## InAgRb2F6 in Fm-3m, lattice parameters set to Cs2AgInF6 values
r2SCAN meta-GGA results
remark: doubtful
hole mass (harmonic mean over directions): 2.140 m_e

## MoHfV2Se8 in Cmmm
SCAN results
remark: doubtful: it includes the strain energy of another functional's geometry
formation energy: -0.71 eV/atom

## Mo3HfO8 in Immm
BLYP results
calculated band gap: 0.00 eV

## ordered Ca3Sn0.5Ge0.5O in P4/mmm, (001) plane strained biaxially by +2.4%
SevenNet-l3i5 (machine-learned potential) results
energy relative to the unstrained cell: 7.963 meV/atom
mean in-plane stress, positive in tension: 2.320 GPa

## Fe2VTa in P4/mmm
PET-OMat-S (machine-learned potential) results
remark: without LO-TO splitting
highest zone-center phonon frequency: 290 cm-1

## LaY5Al2O12 in Cm, +2.25% shear strain between [001] and [010]
DFT-LDA results
remark: doubtful
hole mass (harmonic mean over directions): 1.899 m_e

## příbramite (CuSbSe2) in Pnma, (010) plane strained biaxially by -1.2%
PBEsol0 results
calculated smallest direct gap: 1.977 eV

## Hf8Mo4CN3 in P-3m1
WC results
density of states within about 0.4 eV of the Fermi level: 0.867 states/eV per atom

## Ni2Si in I4/mmm, lattice parameters set to Pt2Si values
DFT (PBE) results
remark: without LO-TO splitting
highest zone-center phonon frequency: 240 cm-1

## V2WNb2C5 in R-3m
DFT (PBEsol) results
volume: 10.0 Å³/atom

## ReZrS4 in P-6m2
vdW-DF results
density of states within about 0.2 eV of the Fermi level: 0.554 states/eV per atom
largest spin moment on one atom: 0.000 μB

## Sc2AsPO8 in I-4m2, uniaxial strain ε = +3% along [100]
r2SCAN meta-GGA results
hole mass (harmonic mean over directions): 3.141 m_e

## GaBNP in P-6m2
r2SCAN+D3(BJ) results
lattice constant a: 3.185 Å
lattice constant c: 7.516 Å
density: 3.156 g/cm³
mean distance to the nearest neighbour: 1.839 Å

## MnTe in P63/mmc
PET-OMat-S (machine-learned potential) results
remark: doubtful: it relaxed to a cell whose proportions differ from the given one's by over 8%
volume: 23.3 Å³/atom
lab value: MnTe (Fm-3m): volume = 26.73 Å³/atom (diffraction)

## NbLiS2 in P-3m1
SevenNet-0 (machine-learned potential) results
bulk modulus: 65 GPa

## ZrS2, sheet, +4.8% in-plane uniaxial strain perpendicular to the shortest lattice vector, other dimensions fixed
GFN1-xTB (tight binding) results
energy relative to the unstrained cell: 14.17 meV/atom
uniaxial stress, positive in tension: 2.210 N/m

## rhombohedral Bi in R-3m
CHGNet 0.3.0 (machine-learned potential) results
remark: doubtful: it relaxed to a cell whose proportions differ from the given one's by over 8%
volume: 35.3 Å³/atom
lab value: volume = 35.38 Å³/atom (diffraction)

## α-Ta2C in P-3m1
MACE-MPA-0 (machine-learned potential) results
volume: 13.8 Å³/atom
lab value: volume = 13.77 Å³/atom (293 K, diffraction)

## MoMnGe2 in P21, (001) biaxial strain, ε_∥ = +2%, ε_⊥ = 0
MACE-MPA-0 (machine-learned potential) results
energy relative to the unstrained cell: 9.370 meV/atom
mean in-plane stress, positive in tension: 4.786 GPa

## SnNi4Lu in F-43m, (001) plane strained biaxially by -0.5%
DFT (PBEsol) results
volume: 13.6 Å³/atom
lab value: unstrained SnNi4Lu (F-43m): volume = 14.18 Å³/atom (diffraction)

## Co2SrGe2 in I4/mmm
DFT (PBEsol) results
density: 6.858 g/cm³
mean distance to the nearest neighbour: 2.493 Å
lattice constant a: 3.983 Å
lattice constant c: 10.71 Å
mean distance from the Co site to its 4 nearest neighbours: 2.321 Å
lab value: a = 4.071, c = 10.683 Å (powder XRD)

## Si2N2O in Cmc21, uniaxial strain ε = +2.4% along [100]
DFT (PBEsol) results
calculated band gap: 4.98 eV

## Ge3C in Cm
PET-MAD-S 1.6 (machine-learned potential) results
formation energy: 0.51 eV/atom

## Cr5FeSe3Te3 in P3m1, -1.5% biaxial strain in the (0001) plane, other dimensions held
DFT (PBE) results
net magnetic moment: 1.50 μB/atom

## MoSeTe in P-6m2
HSE06 hybrid DFT results
calculated band gap: 1.01 eV

## ordered Cs0.5Rb0.5SnI3 in P4/mmm
DFT (PBE) results
lattice constant a: 6.290 Å
lattice constant c: 12.58 Å
density: 4.061 g/cm³
mean distance to the nearest neighbour: 3.400 Å

## ordered In0.25Ga0.25Al0.5N in I-42m, [100], [001] shear strain component = +6.75%
DFT (PBE) results
calculated band gap: 1.66 eV

## ordered Hf0.75Zr0.25O2 in P1
HSEsol results
calculated band gap: 5.65 eV

## ordered WS1.5Te0.5 in Pmc21, uniaxial strain ε = -2.4% along [100]
PBE+D3(BJ) results
lowest optical phonon at the zone centre (negative if imaginary): 28.00 cm⁻¹
mean electronic relative permittivity: 13.05
long-wavelength refractive index (mean over directions): 3.613

## PdPtGeSi in Pmc21, uniaxial strain ε = +1.6% along [001]
r2SCAN meta-GGA results
volume: 15.7 Å³/atom

## Sb2AlP3 in P-3m1
DFT (PBE) results
lowest optical phonon at the zone centre (negative if imaginary): -59.04 cm⁻¹

## MoNbAs4 in Cm
r2SCAN meta-GGA results
density of states within about 0.2 eV of the Fermi level: 0.463 states/eV per atom